{"formula": "NbO6Sc2Sr", "sg": "R32, #155", "xc": "MACE-MPA-0 (machine-learned potential)", "average volume per atom [Å³/atom]": 13.1}
{"formula": "tetragonal rutile O2Sn", "case": "+3.6% shear strain between [100] and [001]", "xc": "rigid-ion Morse (force field)", "lowest zone-center optical phonon frequency (negative if imaginary) [cm-1]": 170.1}
{"formula": "HfS2", "case": "2D slab, +1.5% uniaxial strain in its plane, at right angles to a shortest lattice vector", "xc": "HSE06", "EA [eV]": 4.88}
{"formula": "Ir2NiPtSi4", "sg": "Pm, #6", "xc": "PBE", "lattice parameter a [Å]": 5.370, "length of lattice vector b [Å]": 3.520, "lattice constant c [Å]": 6.049, "crystal density [g/cm3]": 10.90, "mean nearest-neighbor separation [Å]": 2.397, "conventional-cell β [degrees]": 90.39}
{"formula": "SeSnTe", "sg": "P3m1, #156", "case": "-1.5% uniaxial strain along [1-100]", "xc": "PBE+D3(BJ)", "lattice parameter a [Å]": 4.072, "lattice constant c [Å]": 5.601, "crystal density [g/cm3]": 6.661, "mean nearest-neighbor separation [Å]": 2.880, "minimum distance from Te to its nearest neighbors [Å]": 2.963, "maximum distance from Te to its first-shell neighbors [Å]": 3.257}
{"formula": "Br2CsIPb", "sg": "P4/mmm, #123", "case": "-0.8% biaxial strain in the (100) plane", "xc": "PBEsol", "total energy per atom referenced to zero strain [meV/atom]": 1.007, "avg. in-plane stress (+ = tension) [GPa]": -0.432}
{"formula": "CdS2Sn", "sg": "P4mm, #99", "case": "at 0.5 GPa", "xc": "rev-vdW-DF2", "volume change [%]": -2.166}
{"formula": "In2Se3", "case": "sheet", "xc": "PBEsol", "E_f [eV atom⁻¹]": -0.46}
{"formula": "Bi3SbSeTe5", "sg": "Cm", "case": "-1% biaxial strain in the (100) plane", "xc": "PBE+D3", "remark": "doubtful: the gap is so narrow that the bands may be crossed or inverted", "computed Eg [eV]": 0.14}
{"formula": "BN", "case": "sheet, +3% biaxial strain in its plane", "xc": "PBEsol", "VBM depth below vacuum [eV]": 6.01}
{"formula": "InO4P", "sg": "P3121, #152", "xc": "HSE06@PBE", "computed Eg [eV]": 5.00, "measured": "InO4P (orthorhombic, Cmcm): band gap 4.5 eV"}
{"formula": "CdZn3S3Se", "sg": "Cm", "case": "+0.8% biaxial strain in the (001) plane", "xc": "r2SCAN", "total energy per atom referenced to zero strain [meV/atom]": 0.867, "avg. in-plane stress (+ = tension) [GPa]": 0.789}
{"formula": "TiAl3-type Pt3V", "case": "-2% uniaxial strain along [110]", "xc": "MEAM (force field)", "average volume per atom [Å³/atom]": 14.4, "measured": "unstrained Pt3V (I4/mmm): volume 14.58 Å³/atom (diffraction)"}
{"formula": "CsGeH6Na", "sg": "F-43m, #216", "xc": "PET-MAD-S 1.6 (machine-learned potential)", "incompressibility [GPa]": 20}
{"formula": "O5SbTa", "sg": "Pmc21, #26", "xc": "PBEsol", "remark": "doubtful: the gap is so narrow that the bands may be inverted", "electron effective mass [m0]": 0.52}
{"formula": "NbSi4Ti", "sg": "F222, #22", "case": "+1% biaxial strain in the (100) plane", "xc": "PBEsol", "average volume per atom [Å³/atom]": 14.3}
{"formula": "rock-salt BiSe", "xc": "PBE+D3(BJ)", "mean density of states in a window of roughly ±0.2 eV centred on EF [states/eV per atom]": 0.725, "relative total energy (P-3m1 phase taken as zero) [meV/atom]": 144.0}
{"formula": "Er3Ni3Sb4", "sg": "I-43d, #220", "xc": "PBE", "E_f [eV atom⁻¹]": -0.79}
{"formula": "CaCr2Nb2O9", "sg": "Aea2, #41", "xc": "r2SCAN", "largest local magnetic moment (spin contribution) [μB]": 2.910}
{"formula": "CoRu", "sg": "Pm-3m, #221", "xc": "PBE", "E_f [eV atom⁻¹]": 0.34}
{"formula": "Ge2In2O5", "sg": "P-3m1", "xc": "LDA", "remark": "doubtful: the gap is so narrow that the bands may be inverted", "electron effective mass [m0]": 0.15}
{"formula": "As2CuIn3Se2", "sg": "P-4m2, #115", "case": "+3% uniaxial strain along [110]", "xc": "PBEsol", "remark": "doubtful", "average lateral strain [%]": -1.122}
{"formula": "Se5TaV", "sg": "C2/m, #12", "xc": "LAK", "remark": "doubtful: it includes the strain energy of another functional's geometry", "E_f [eV atom⁻¹]": -0.41}
{"formula": "zinc-blende ZnSe", "sg": "F-43m", "case": "+1.2% uniaxial strain along [110]", "xc": "GLLB-SC", "computed minimum direct band gap [eV]": 2.294, "measured": "unstrained ZnSe (F-43m): band gap 2.8 eV (bulk)"}
{"formula": "zinc-blende Si0.5Ge0.5", "xc": "PBE", "Hill-averaged shear modulus GH [GPa]": 53.50, "Young's modulus (Voigt–Reuss–Hill average) [GPa]": 127.6, "stiffness matrix element C11 [GPa]": 123.4, "stiffness matrix element C12 [GPa]": 42.17, "stiffness matrix element C44 [GPa]": 64.32}
{"formula": "PbS2Sn", "sg": "C2/m, #12", "xc": "rev-vdW-DF2", "minimum Pb–neighbor distance d_min [Å]": 2.948}
{"formula": "O2Si", "sg": "P6322, #182", "case": "+2.4% biaxial strain in the (0001) plane, other dimensions held", "xc": "PBEsol", "total energy per atom referenced to zero strain [meV/atom]": 3.077, "avg. in-plane stress (+ = tension) [GPa]": 1.356}
{"formula": "LiNbO3", "sg": "R3m, #160", "xc": "PBE", "crystal density [g/cm3]": 3.862, "mean nearest-neighbor separation [Å]": 1.899, "lattice parameter a [Å]": 5.558, "lattice constant c [Å]": 7.129, "average distance from the Li site to its 12 nearest neighbors [Å]": 2.768, "measured": "LiNbO3 (point group 3m, R3c): density 4.7 g/cm³ (single crystal)"}
{"formula": "CCr2Mo2N3", "sg": "P-6m2, #187", "case": "P-6m2 order with 20% unlike pairs", "xc": "LDA", "remark": "doubtful: it includes the strain energy of another functional's geometry", "E_f [eV atom⁻¹]": -0.69}
{"formula": "B4Fe9Ir3", "sg": "Pm, #6", "xc": "PBE", "largest local magnetic moment (spin contribution) [μB]": 2.530}
{"formula": "ordered TlCl0.5Br0.5", "sg": "P4/mmm, #123", "xc": "LDA", "harmonic average of the effective mass of holes over crystal directions [m0]": 0.291, "Hill-averaged shear modulus GH [GPa]": 10.00, "Young's modulus (Voigt–Reuss–Hill average) [GPa]": 27.25, "stiffness matrix element C11 [GPa]": 47.73, "stiffness matrix element C12 [GPa]": 41.27}
{"formula": "scheelite-type GeHfO4", "case": "at 5 GPa", "xc": "PBE0@PBE", "computed Eg [eV]": 7.15}